AlB2-type zirconium diboride (No. 191), -2.4% biaxial strain parallel to (11-20) by PET-OMat-S (machine-learned potential) → average volume per atom 9.9 Å^3/atom [observed: unstrained ZrB2 (P6/mmm): volume = 10.18 Å³/atom (diffraction)]
rock-salt hafnium nitride (No. 225) by DFT-LDA → average volume per atom 11.1 Å^3/atom [observed: volume = 11.53 Å³/atom (diffraction)]
ordered Hf0.25Ti0.75B2 (No. 191) by DFT (PBEsol) → average volume per atom 8.8 Å^3/atom
cubic BAs (F-43m), at 4 GPa by PET-OMat-S (machine-learned potential) → average volume per atom 13.6 Å^3/atom [observed: BAs (F-43m) at ambient pressure: volume = 13.63 Å³/atom (diffraction)]
Pt3Ni2 (P-3m1) by DFT (PBE) → average volume per atom 14.9 Å^3/atom
Be (beryllium) (No. 194), -1.5% biaxial strain parallel to (10-10) by MACE-MPA-0 (machine-learned potential) → average volume per atom 7.6 Å^3/atom [observed: unstrained Be (P63/mmc): volume = 8.11 Å³/atom (diffraction)]
cubic potassium bismuthide (No. 225) by PET-MAD-S 1.6+D3(BJ) (machine-learned potential) → average volume per atom 37.9 Å^3/atom [observed: K3Bi (P63/mmc): volume = 45.17 Å³/atom (diffraction)]
beta-cristobalite silica (No. 122) by BKS (force field) → average volume per atom 16.9 Å^3/atom [observed: SiO2 (P3221): volume = 12.58 Å³/atom (298 K, diffraction)]